Calculated properties

HISS gives C₈H₉NOS (space group P-1, triclinic) (at 1.5 GPa) a calculated electronic band gap of 4.90 eV.
CHGNet 0.3.0 (machine-learned potential) gives MnPb₄ (space group Fmmm, orthorhombic) (-1% biaxial strain in the (001) plane) (remark: not the ground state) a total energy per atom referenced to zero strain of 0.793 meV atom⁻¹ and an average in-plane stress (σxx + σyy)/2 (tensile > 0) of -0.410 GPa.
PET-OMat-S (machine-learned potential) predicts that Al₃Cr₄Hf (space group P4/mmm, tetragonal) has an elastic tensor component C44 of 91.70 GPa, a Poisson's ratio νH in the Hill approximation of 0.252, a speed of sound (longitudinal, polycrystalline) of 5.548 km s⁻¹, a polycrystalline transverse sound velocity of 3.195 km s⁻¹ and an elastic-constant Debye temperature TD of 429.6 K.
r2SCAN-L predicts that GeSi (space group P-4m2, tetragonal) (+1% biaxial strain in the (100) plane) has a V/N of 21.7 Å^3/atom.
SevenNet-l3i5+D3(BJ) (machine-learned potential) predicts that C₃H₈ClNO₄ (space group P2₁/c, monoclinic) (at 4 GPa) has a V/N of 7.7 Å^3/atom. Measurements on C3H8ClNO4 (P21/c) at ambient pressure find a volume of 9.71 Å³/atom (293 K, diffraction).
DFT (r2SCAN) predicts that trimanganese carbide (space group Pnma, orthorhombic) has a calculated electronic band gap of 0.00 eV.
DFT (LDA) gives C₁₂H₁₀Cl₂HgN₂O₄ (space group P-1, triclinic) (-1.5% biaxial strain in the (001) plane) an average electron effective mass of 4.49 mₑ.
DFT (r2SCAN) gives nickel monogermanide (space group P2₁3, cubic) an E_f of -0.10 eV per atom.
DFT (r2SCAN) predicts that Co₂FePb (space group Fm-3m, cubic) has an E_f of 0.28 eV per atom.
hybrid DFT (HSE06) gives Cd3SeTe2 (space group C2) (on the lattice of Hg3SeTe2) a calculated electronic band gap of 0.81 eV.
hybrid DFT (HSE06) gives Ba4Ge2N4Br2ICl (space group P1) a V/N of 29.1 Å^3/atom.
SevenNet-l3i5 (machine-learned potential) predicts that C₂Mo₂Nb (space group R-3m, rhombohedral) (remark: without LO-TO splitting) has a highest optical phonon frequency at Γ of 602 cm-1.